Simulation summary

At the hybrid DFT (HSE06) level, BaBiSe2F (P4/nmm) shows a calculated least direct gap of 1.05 eV. At the hybrid DFT (HSE06) level, CsCu2I3 (Cmcm) shows a calculated least direct gap of 3.60 eV. According to HSEsol, CsKNaSb (F-43m) has a calculated least direct gap of 1.54 eV, a density of 3.75 g/cm³ and an energy above competing phases of 33 meV/atom. According to r2SCAN+rVV10, K2Mn2CrS4 (Ibam) has a calculated least direct gap of 0.55 eV. According to hybrid DFT (HSE06), SrCa2MoO6 (R3) has a calculated least direct gap of 4.08 eV. At the r2SCAN+U level, CoThI5Br (P21) shows a calculated least direct gap of 2.21 eV. At the r2SCAN+U level, MgCoMnF6 (Cmmm) shows a calculated least direct gap of 3.36 eV. At the DFT (r2SCAN) level, Li3Ni2Ga3O8 (R-3m) shows a calculated least direct gap of 2.97 eV. According to r2SCANh, CuNbO3 (C2/m) has a calculated least direct gap of 2.04 eV and a density of 4.96 g/cm³. In experiments on CuNbO3 (C2/m), the smallest direct gap is 2.09 eV (powder, diffuse reflectance). According to DFT-PBE, SrIn2P2 (P63/mmc) has a calculated least direct gap of 0.18 eV. According to hybrid DFT (HSE06), PdIF (Pc) has a calculated least direct gap of 1.41 eV. According to hybrid DFT (HSE06), KNaFeO(PO4) (P21/m) has a calculated least direct gap of 4.45 eV and a density of 2.60 g/cm³. At the DFT (r2SCAN) level, AgTiF6 (I4/mmm) shows a calculated least direct gap of 0.75 eV. According to hybrid DFT (HSE06), In2SiF6 (Fm-3m) has a calculated least direct gap of 4.69 eV. According to r2SCAN+rVV10, CsSi2O3N (I212121) has a calculated least direct gap of 4.43 eV. According to hybrid DFT (HSE06), BaSrSn2N4 (I-4) has a calculated least direct gap of 2.27 eV.